- AgI (#216), under biaxial strain of +3% in the (001) plane: GW (G0W0@PBE) calculated energy gap 2.3 eV [lab value: unstrained AgI (zincblende, F-43m): band gap = 2.8 eV]
- rock-salt SrTe (Fm-3m): GW (G0W0@PBE) calculated energy gap 2.9 eV [lab value: smallest direct gap = 3.6 eV (optical spectroscopy)]
- PdNi3Ge2Si2 (#6), under biaxial strain of -0.5% in the (001) plane: GGA-PBEsol calculated energy gap 0.0 eV
- SrAuBi (#194), under biaxial strain of -1% in the (10-10) plane: GGA-PBEsol calculated energy gap 0.0 eV
- AgAsNF (R3m), on the lattice of NaAsNF: r²SCAN calculated energy gap 0.9 eV
- Sc5InN6 (#10), -2% [010] uniaxial strain: r²SCAN calculated energy gap 0.8 eV
- PtPdNi2Ge4 (#6), under biaxial strain of -1.2% in the (001) plane: GGA-PBEsol calculated energy gap 0.0 eV
- Zn6MnO8 (#225): LDA (remark: doubtful) calculated energy gap 1.1 eV
- WS2 (#205), at p = 3 GPa: LDA (VWN) calculated energy gap 0.0 eV [lab value: WS2 (P63/mmc) at ambient pressure: band gap = 1.4 eV (indirect, bulk)]
- ZrTiNb2N4 (R3m), -2% biaxial strain in the (0001) plane: r²SCAN calculated energy gap 0.0 eV
- cubic perovskite LaAlO3, -1.5% [110] uniaxial strain: HSE06@PBE calculated energy gap 5.0 eV [lab value: unstrained LaAlO3 (amorphous): band gap = 5.6 eV]
- HfTiO4 (I41/amd), on the lattice of HfSiO4: GGA-PBE calculated energy gap 4.0 eV [lab value: HfTiO4 (orthorhombic, Pbcn): optical gap = 3.42 eV (nanostructure, nanocrystalline sputtered film, allowed indirect transition, optical transmission)]
- SiGe (#160), under biaxial strain of -1% in the (11-20) plane: HSE06 calculated energy gap 0.9 eV [lab value: Si0.5Ge0.5 (alloy, amorphous): optical gap = 1.45 eV (film, hydrogenated a-Si,Ge:H, about 50 at.% Ge, glow discharge, Tauc plot)]
- HfW2CN2 (#156): revTPSS calculated energy gap 0.0 eV
- WMn (#166): SCAN (remark: not the ground state) calculated energy gap 0.0 eV
- BN, isolated sheet, +1.5% in-plane biaxial strain: HSE06@PBE calculated energy gap 5.7 eV
- WReS4 (#187), at p = 6 GPa: rSCAN calculated energy gap 0.0 eV
- cubic SrTiO3 (#221), +2.4% [111] uniaxial strain: PBE0 calculated energy gap 3.9 eV [lab value: unstrained SrTiO3 (Pm-3m): band gap = 3.2 eV (powder, photoelectrochemical photocurrent spectrum)]
- Al4P3As (#121): GGA-PBEsol calculated energy gap 1.3 eV
- MgO, +3% [111] uniaxial strain, lateral dimensions fixed: GW (G0W0@PBE) calculated energy gap 6.4 eV [lab value: unstrained MgO (rock-salt, Fm-3m): band gap = 7.8 eV (approximate)]
- PbSnS2 (R-3m): PBEsol0 (remark: doubtful: the step to a band edge, which was taken from another method's bands, may not hold here) calculated energy gap 0.8 eV [lab value: PbSnS2 (Pnma): optical gap = 1.05 eV]
- PtWSe4 (#10), at p = 1 GPa: rev-vdW-DF2 calculated energy gap 0.0 eV
- KLaSiS4 (#11): GGA-PBEsol calculated energy gap 2.5 eV
- ReO3-type AlF3: LDA calculated energy gap 7.6 eV [lab value: AlF3 (R-3c): band gap = 11.0 eV (approximate value)]
- α-Ga2O3: HSE06@PBE calculated energy gap 4.4 eV [lab value: band gap = 5.1 eV (α, corundum)]
- InGaS2 (#187), +4.5% biaxial strain parallel to (0001), zero out-of-plane strain: PBE0@PBE calculated energy gap 1.8 eV
- NaInBr4 (#156), -0.5% [11-20] uniaxial strain: HSE06 calculated energy gap 0.5 eV
- KNbO3 (#38), under +0.75% shear between [100] and [010]: PBE0 calculated energy gap 4.1 eV
- NaLiNb2O6 (#146), at p = 1.5 GPa: GGA-PBE calculated energy gap 3.2 eV
- AlOCl (#59), +2% [100] uniaxial strain, lateral dimensions fixed: PBE+D3 calculated energy gap 5.5 eV
- InGaAlP3 (#156): GW (G0W0@PBE) calculated energy gap 1.8 eV
- Pb2LaBiO6 (#123): GGA-PBE calculated energy gap 0.0 eV